Within HSE12, CaZn2S3 (C2/m) (remark: without LO-TO splitting) is found to have a top optical phonon of 312 cm-1. FePd8Cu2 (C2/m) (+2% biaxial strain in the (001) plane) was studied in PBEsol, where its net moment equals 0.47 μB/atom. Within rVV10, C$_{14}$H$_{14}$N$_4$O$_4$ (No. 2) (remark: doubtful) is found to have a mean electron mass of 3.76 m_e. Within LDA, BaTa$_3$O$_8$ (No. 12) (keeping the BaV$_3$O$_8$ lattice) is found to have a density of states within about 0.4 eV of the Fermi level of 0.290 states/eV per atom. Within LDA, Heusler MnRu$_2$Sb is found to have an energy of formation of 0.04 eV/atom. Within PBEsol, Fe$_7$Pt$_2$Co$_5$ (No. 123) is found to have an energy of formation of -0.05 eV/atom. Within optB88-vdW, Li2Al2SeS3 (Amm2) (P1 order with 50% unlike pairs) (remark: doubtful) is found to have a hole mass (harmonic mean over directions) of 1.390 m_e. Within PBEsol+DMFT, CoN (P63mc) is found to have a largest lasting moment of a d shell in the paramagnet of 0.302 μB, a largest instantaneous moment of a d shell of 1.643 μB and a mass enhancement of the quasiparticles of 1.484. Within HSEsol+SOC, HfPd$_2$In (No. 123) (under biaxial strain of +0.8% in the (001) plane) is found to have a computed band gap of 0.00 eV. In experiments on unstrained HfPd2In (Heusler, Fm-3m), the band gap is 0 eV (a metal, no gap). BaRhO$_3$ (No. 194) was studied in r2SCAN, where its energy of formation equals -1.90 eV/atom. Mg$_2$AlTaO$_6$ (No. 146) was studied in r2SCAN, where its elastic constant C13 equals 116.6 GPa, its elastic constant C33 equals 346.6 GPa, its elastic constant C44 equals 112.0 GPa, its Poisson's ratio (Hill average) equals 0.262, its longitudinal speed of sound in a polycrystal equals 7.820 km/s and its transverse speed of sound in a polycrystal equals 4.442 km/s. TiTeSe$_2$ (No. 6) (+3.6% uniaxial strain parallel to [100]) was studied in r2SCAN+D3(BJ), where its uniaxial stress, positive in tension equals 2.957 GPa. Within PBEsol, β-TeO$_3$ (shear strain of +6.75% between the [1-100] and [11-20] directions) is found to have a computed smallest direct gap of 1.347 eV. Within MACE-MPA-0 (machine-learned potential), CsLaS$_2$ (No. 194) is found to have a lowest optical phonon at the zone centre (negative if imaginary) of 34.52 cm⁻¹. Within LDA, Cs2In3I2Br3 (C2/m) is found to have a mean electron mass of 0.72 m_e. K2Ga2As3 (P21/c) (+0.75% uniaxial strain along [100]) was studied in HSE06, where its lattice constant a equals 13.95 Å, its lattice constant b equals 6.776 Å, its lattice constant c equals 15.76 Å, its density equals 3.946 g/cm³, its mean distance to the nearest neighbour equals 2.702 Å and its shortest distance from K to its first shell of neighbours equals 3.168 Å. In experiments on K2Ga2As3 (P21/c), a = 13.782, b = 6.739, c = 15.644 Å (diffraction structure determination, on the paper's own axes). Al2Ge2Te7 (C2/m) was studied in HSE06, where its computed band gap equals 0.00 eV. Within PBEsol, Cu5Ir (P4/mmm) is found to have a volume of 11.9 Å³/atom. TiRh$_6$Al$_5$ (No. 65) was studied in PBEsol, where its energy of formation equals -1.04 eV/atom. TaRu2Ni3Al4 (P4mm) was studied in SevenNet-0 (machine-learned potential), where its elastic constant C44 equals 60.57 GPa, its Poisson's ratio (Hill average) equals 0.382, its longitudinal speed of sound in a polycrystal equals 5.578 km/s, its transverse speed of sound in a polycrystal equals 2.437 km/s and its elastic Debye temperature equals 346.1 K. Within r2SCAN, MoP$_2$ (No. 12) is found to have a density of 5.970 g/cm³, a mean distance to the nearest neighbour of 2.391 Å, a lattice constant a of 8.478 Å, a lattice constant b of 3.170 Å, a lattice constant c of 7.491 Å and a β of the conventional cell of 119.2 °. Experiment gives it c = 7.472 Å (X-ray diffraction, on the paper's own axes). Al$_2$Si$_2$O$_7$ (No. 227) was studied in PET-OMat-S (machine-learned potential), where its longitudinal speed of sound in a polycrystal equals 9.678 km/s, its transverse speed of sound in a polycrystal equals 4.683 km/s and its elastic Debye temperature equals 767.2 K. Within EV93, Cs$_3$TlF$_4$ (No. 160) is found to have a computed band gap of 4.54 eV. Cu$_6$Si (No. 123) was studied in PET-OMat-S (machine-learned potential), where its bulk modulus equals 129 GPa. Within PBEsol, ordered Mg$_{0.5}$Cd$_{0.5}$S (No. 38) is found to have a shear modulus (Hill average) of 10.73 GPa, a Young's modulus (Hill average) of 28.51 GPa, a Poisson's ratio (Hill average) of 0.328, a longitudinal speed of sound in a polycrystal of 3.535 km/s and a transverse speed of sound in a polycrystal of 1.788 km/s. Within r2SCAN, Ti$_5$CrMn$_6$ (No. 71) (-1.5% uniaxial strain parallel to [010]) is found to have a density of states within about 0.4 eV of the Fermi level of 0.931 states/eV per atom, an energy relative to the unstrained cell of 3.253 meV/atom and a uniaxial stress, positive in tension of -5.141 GPa. Within PBEsol, CoNi$_3$Mn$_2$ (No. 156) is found to have a density of states within about 0.2 eV of the Fermi level of 1.282 states/eV per atom, a spin polarisation near the Fermi level of -35.71 % and a largest spin moment on one atom of 1.621 μB. ordered Ba$_{0.75}$Ca$_{0.25}$S (No. 51) was studied in r2SCAN+D4 (remark: doubtful: it includes the strain energy of another functional's geometry), where its energy relative to the P4/mmm order equals -2.080 meV/atom. ScInGaTiO$_6$ (No. 146) (keeping the ScInGaCrO$_6$ lattice) was studied in r2SCAN, where its spin polarisation near the Fermi level equals 95.65 % and its largest spin moment on one atom equals 0.721 μB. Within HLE17, MgCdSeTe (R3m) is found to have a hole mass (harmonic mean over directions) of 0.398 m_e. Within MEAM (force field), C$_3$Si$_7$ (No. 8) (under biaxial strain of +0.8% in the (001) plane) is found to have an energy relative to the unstrained cell of 1.414 meV/atom and a mean in-plane stress, positive in tension of 1.987 GPa. LaSm$_3$N$_4$ (No. 221) (ε = -3.6% along [110], all other strain components zero) was studied in PBEsol, where its mean distance to the nearest neighbour equals 2.480 Å, its shortest distance from Sm to its first shell of neighbours equals 2.480 Å and its longest distance from Sm to its first shell of neighbours equals 2.525 Å.